Computed values

At the HSE06+D3(BJ) level, TaPt2S3Se3 (#156) (-0.8% axial strain in the [1-100] direction) shows a density of states within about 0.2 eV of the Fermi level of 0.197 states/eV per atom, an energy relative to the unstrained cell of 0.480 meV/atom and a uniaxial stress, positive in tension of -1.098 GPa.

At the r2SCAN level, SrIrNi (Imma) shows a density of states within about 0.2 eV of the Fermi level of 0.682 states/eV per atom.

According to AM05+SOC, the titanium bismuth selenide TiBiSe2 (#187) (remark: doubtful) has a density of states within about 0.2 eV of the Fermi level of 0.662 states/eV per atom.

At the LDA level, Ba2AlAu intermetallic (#156) (in the Ba2MgAu lattice) shows a density of states within about 0.2 eV of the Fermi level of 1.187 states/eV per atom and a mean Fermi velocity of 2.467 10⁵ m/s.

According to optB88-vdW, AgCu5 intermetallic (#155) (in the RhCu5 lattice) has a density of states within about 0.2 eV of the Fermi level of 0.306 states/eV per atom.

According to mBEEF, Zr2MoPt intermetallic (#225) has a density of states within about 0.2 eV of the Fermi level of 0.381 states/eV per atom and a mean Fermi velocity of 4.297 10⁵ m/s.

At the HSE06 level, PtCu3 intermetallic (#194) shows a density of states within about 0.2 eV of the Fermi level of 0.198 states/eV per atom.

According to HSE06, NbRhZn intermetallic (#107) has a density of states within about 0.2 eV of the Fermi level of 0.448 states/eV per atom and a mean Fermi velocity of 3.337 10⁵ m/s.

At the r2SCAN level, ordered Na0.5Li0.5Se (#187) shows a density of states within about 0.2 eV of the Fermi level of 0.117 states/eV per atom.

At the r2SCAN+D3(BJ) level, Pt4NbW3 intermetallic (#139) (remark: doubtful) shows a density of states within about 0.2 eV of the Fermi level of 0.636 states/eV per atom.

According to SCAN+rVV10, Sc4Sb3Se (#221) has a density of states within about 0.2 eV of the Fermi level of 0.287 states/eV per atom.

At the HSE06 level, the lanthanum manganese zinc nitride La6MnZnN2 (#139) ((110)-plane biaxial strain: -1.2%) shows a density of states within about 0.2 eV of the Fermi level of 0.553 states/eV per atom, a spin polarisation near the Fermi level of -34.36 % and a largest spin moment on one atom of 4.799 μB.

According to r2SCAN, TaTiSi2P2 (#99) has a density of states within about 0.2 eV of the Fermi level of 0.233 states/eV per atom, a Drude plasma energy (mean over directions) of 3.743 eV, a Drude plasma energy (in the basal plane) of 4.350 eV, a Drude plasma energy (along c) of 2.047 eV, a resistivity times mean free path, ρλ (mean over directions) of 21.52 10⁻¹⁶ Ω m² and a resistivity times mean free path, ρλ (in the basal plane) of 16.54 10⁻¹⁶ Ω m².

According to BLYP, the magnesium tin telluride MgSnTe2 (#166) has a density of states within about 0.2 eV of the Fermi level of 0.020 states/eV per atom.

At the MS1 level, AuIn2 intermetallic (#225) (-0.8% axial strain in the [111] direction) shows a density of states within about 0.2 eV of the Fermi level of 0.326 states/eV per atom, a mean Fermi velocity of 11.89 10⁵ m/s, an energy relative to the unstrained cell of -0.246 meV/atom and a uniaxial stress, positive in tension of -0.012 GPa.

At the HSE06 level, the titanium tantalum silicide TiTa3Si2 (#42) ((001)-plane biaxial strain: +1%) shows a density of states within about 0.2 eV of the Fermi level of 0.444 states/eV per atom, an energy relative to the unstrained cell of 4.317 meV/atom and a mean in-plane stress, positive in tension of 4.277 GPa.

According to r2SCAN-L, FeNi2Ag intermetallic (#166) has a density of states within about 0.2 eV of the Fermi level of 0.878 states/eV per atom, a mean Fermi velocity of 3.747 10⁵ m/s, a spin polarisation near the Fermi level of -65.44 % and a largest spin moment on one atom of 2.843 μB.

According to HSE12s+SOC, NbMo5PtAg (Pmm2) has a density of states within about 0.2 eV of the Fermi level of 0.755 states/eV per atom.

At the PBEsol level, SrZrCu2Zn2 intermetallic (#164) shows a density of states within about 0.2 eV of the Fermi level of 0.651 states/eV per atom, a shear modulus (Hill average) of 26.75 GPa, a Young's modulus (Hill average) of 70.84 GPa, an elastic constant C11 of 142.5 GPa, an elastic constant C12 of 65.68 GPa and an elastic constant C13 of 28.94 GPa.

According to HSE06, the strontium ruthenium iridium arsenide SrRuIrAs2 (#119) (in the BaRuIrAs2 lattice) has a density of states within about 0.2 eV of the Fermi level of 0.311 states/eV per atom.

At the LDA level, Cd5S2Se2Te (R3m) shows a density of states within about 0.2 eV of the Fermi level of 0.177 states/eV per atom.

According to PBEsol, D019 Mn3Ge ((0001)-plane biaxial strain: +1.6%) has a density of states within about 0.2 eV of the Fermi level of 1.258 states/eV per atom, a spin polarisation near the Fermi level of 47.64 %, a largest spin moment on one atom of 1.500 μB, an energy relative to the unstrained cell of 7.465 meV/atom and a mean in-plane stress, positive in tension of 6.511 GPa. Experimentally, unstrained Mn3Ge (hexagonal, breathing kagome, P63/mmc) has an ordered moment of 2.2 μB (for Mn, 10 K, polarized neutron diffraction).

At the HSEsol level, CaRh2 intermetallic (#227) shows a density of states within about 0.2 eV of the Fermi level of 0.713 states/eV per atom.

According to r2SCAN, the titanium hafnium molybdenum carbide TiHf3Mo2C3 (#156) (in the TiNb3Mo2C3 lattice) has a density of states within about 0.2 eV of the Fermi level of 0.849 states/eV per atom.

According to LDA (VWN), Mg4AuTl intermetallic (#97) has a density of states within about 0.2 eV of the Fermi level of 0.346 states/eV per atom.

According to r2SCAN+rVV10, ordered In0.6Al0.4P0.8Sb0.2 (#160) (+4.5% (0001) biaxial strain, out-of-plane dimension fixed) has a density of states within about 0.2 eV of the Fermi level of 0.022 states/eV per atom, an energy relative to the unstrained cell of 47.07 meV/atom and a mean in-plane stress, positive in tension of 6.068 GPa.

At the rSCAN level, MnAl2 intermetallic (#191) (remark: not the ground state) shows a density of states within about 0.2 eV of the Fermi level of 0.533 states/eV per atom, a mean Fermi velocity of 5.061 10⁵ m/s, a spin polarisation near the Fermi level of -22.67 % and a largest spin moment on one atom of 3.453 μB.

According to HSE06, FeAl intermetallic (#74) ((001)-plane biaxial strain: +3%) (remark: doubtful: it relaxed to a cell whose proportions differ from the given one's by over 8%) has a density of states within about 0.2 eV of the Fermi level of 0.307 states/eV per atom, a spin polarisation near the Fermi level of -47.21 %, a largest spin moment on one atom of 2.890 μB, an energy relative to the unstrained cell of 13.57 meV/atom and a mean in-plane stress, positive in tension of 5.208 GPa. Experimentally, unstrained FeAl (Pm-3m) has an ordered moment of 0 μB (for Fe).

According to r2SCAN, the hafnium copper carbide Hf2CuC (#194) has a density of states within about 0.2 eV of the Fermi level of 0.619 states/eV per atom.

According to PBEsol, Co3N (P6322) (+1.5% uniaxial strain along [0001]) has a density of states within about 0.2 eV of the Fermi level of 1.207 states/eV per atom, a spin polarisation near the Fermi level of -43.89 %, a largest spin moment on one atom of 0.841 μB, an energy relative to the unstrained cell of 1.430 meV/atom and a uniaxial stress, positive in tension of 3.261 GPa.

At the optB86b-vdW level, the iron silver oxide FeAgO4 (#82) (in the RuAgO4 lattice) shows a density of states within about 0.2 eV of the Fermi level of 0.603 states/eV per atom, a spin polarisation near the Fermi level of 88.80 % and a largest spin moment on one atom of 0.721 μB.

According to WC, NbTi3Sb2P2 (#156) (-1.5% axial strain in the [0001] direction) has a density of states within about 0.2 eV of the Fermi level of 0.420 states/eV per atom.